At the DFT-LDA level, CaLiP (P63/mmc, hexagonal) shows a hole mass (harmonic mean over directions) of 0.244 m_e. According to DFT (PBEsol), In2Bi2SO5 (P1, triclinic) has a formation energy of -1.18 eV/atom. According to HSE06 hybrid DFT, Cd2Au2Ba3As4 (P-3m1, trigonal) (fixed Ba3Au2Zn2As4 cell) (remark: without LO-TO splitting) has a highest zone-center phonon of 178 cm-1. According to r2SCAN meta-GGA, HgLaPO (P4/nmm, tetragonal) has a hole mass (harmonic mean over directions) of 0.364 m_e. At the DFT (PBEsol) level, Ag3NbSeTe3 (R3m) shows an elastic Debye temperature of 152.6 K. According to r2SCAN+rVV10, Zr2S3Te (P3m1, trigonal) (biaxial ε∥ = -1%, (0001) plane) has a density of states within about 0.2 eV of the Fermi level of 0.219 states/eV per atom, an energy relative to the unstrained cell of 2.211 meV/atom and a mean in-plane stress, positive in tension of -1.316 GPa. According to MACE-MPA-0 (machine-learned potential), Sc2SeS (R-3m, rhombohedral) has a formation energy of -1.75 eV/atom. According to r2SCAN meta-GGA, ZnAlRu3Ta (I4/mmm, tetragonal) (remark: doubtful) has an energy of mixing from TaRu3Al2 and TaRu3Zn2 in the P4/mmm structure of 11.91 meV/atom. At the HSE06 hybrid DFT level, Al4S4TeSe (Imm2, orthorhombic) shows a calculated band gap of 3.47 eV. At the PET-OMat-S (machine-learned potential) level, Cr7Mn (I4/mmm, tetragonal) shows a formation energy of 0.01 eV/atom. According to DFT (PBEsol), Sn2Ni3Cu2 (R-3m, rhombohedral) (fixed Au2Ni3Sn2 cell) has a density of states within about 0.2 eV of the Fermi level of 0.524 states/eV per atom. At the EAM (force field) level, TaW2 (Cmcm, orthorhombic) shows a lowest optical phonon at the zone centre (negative if imaginary) of 91.37 cm⁻¹. According to DFT (PBEsol), GaSc3 (Pm-3m, cubic) has a formation energy of -0.34 eV/atom. At the r2SCAN meta-GGA level, orthorhombic copper germanium selenide (biaxial ε∥ = +0.5%, (010) plane) shows a volume of 21.7 Å³/atom. Experimentally, unstrained Cu2GeSe3 (Cc) has a volume of 21.48 Å³/atom (293 K, diffraction). At the SevenNet-l3i5 (machine-learned potential) level, GaCuZr6 (Pm-3, cubic) shows a bulk modulus of 93 GPa. According to HSE06 hybrid DFT, Sn2Zn2As3Sb (C2, monoclinic) (biaxial ε∥ = -1.6%, (001) plane) has a calculated smallest direct gap of 0.532 eV, an energy relative to the unstrained cell of 4.764 meV/atom and a mean in-plane stress, positive in tension of -1.741 GPa. According to DFT (PBEsol), La3In2Ge (P-3m1) has a formation energy of -0.59 eV/atom. At the mBEEF level, magnesium carbodiimide (R-3m, rhombohedral) (biaxial ε∥ = -0.5%, (11-20) plane) shows an energy relative to the unstrained cell of 0.691 meV/atom and a mean in-plane stress, positive in tension of -1.559 GPa. At the DFT (PBEsol) level, Zn3BeTeS3 (R3m, rhombohedral) shows an elastic constant C13 of 42.02 GPa, an elastic constant C33 of 136.9 GPa, an elastic constant C44 of 31.75 GPa, a Poisson's ratio (Hill average) of 0.290, a longitudinal speed of sound in a polycrystal of 5.157 km/s and a transverse speed of sound in a polycrystal of 2.804 km/s. According to DFT (PBEsol), V2MgS6 (C2/m, monoclinic) ((001) in-plane biaxial strain of +3%, no out-of-plane cell relaxation) (remark: doubtful) has a static dielectric constant of 20.9. According to r2SCAN meta-GGA, Ag2Pd (P-3m1, trigonal) (fixed PdZn2 cell) has a mean distance to the nearest neighbour of 2.641 Å and a mean distance from the Ag site to its 12 nearest neighbours of 2.741 Å. At the r2SCAN meta-GGA level, SnTe (Pnma) shows a highest zone-centre vibration of the computed cell of 145.3 cm⁻¹. At the PET-MAD-S 1.6 (machine-learned potential) level, MgCdTeS (Pm) (+1.8% shear strain between [001] and [010]) (remark: without LO-TO splitting) shows a highest zone-center phonon of 334 cm-1. At the r2SCAN meta-GGA level, TiMoGe4 (Cmmm) shows a density of states within about 0.2 eV of the Fermi level of 0.392 states/eV per atom, a Drude plasma energy (mean over directions) of 4.702 eV and a resistivity times mean free path, ρλ (mean over directions) of 14.26 10⁻¹⁶ Ω m². At the r2SCAN+SOC level, ZnLaCa (I4mm, tetragonal) shows a formation energy of -0.19 eV/atom. At the PET-OMat-S (machine-learned potential) level, AlTaTiC (P63mc, hexagonal) shows a formation energy of -0.68 eV/atom. At the DFT (PBEsol) level, La2Ba2Te3S (Cm, monoclinic) shows a volume of 34.0 Å³/atom. According to DFT (PBEsol), Zn2Rb3KSe4 (Cm, monoclinic) has a formation energy of -1.02 eV/atom. According to r2SCAN meta-GGA, foordite tin niobate ((001) in-plane biaxial strain of -4.5%, no out-of-plane cell relaxation) (remark: without LO-TO splitting) has a highest zone-center phonon of 940 cm-1. At the DFT (PBEsol) level, PtRh2Cu (I4/mmm, tetragonal) shows a resistivity at 300 K of 11.9 μΩ cm. According to HSE06 hybrid DFT, rutile SnO2 (P42/mnm) (-3.6% biaxial strain in the (100) plane) (remark: without LO-TO splitting) has a highest zone-center phonon of 797 cm-1. As measured, unstrained SnO2 (rutile, P42/mnm) has a highest zone-centre phonon of 782 cm⁻¹ (single crystal, B2g). At the WC level, MnBeGeSiAs4 (I-4) (remark: doubtful: it includes the strain energy of another functional's geometry) shows a formation energy of 0.00 eV/atom.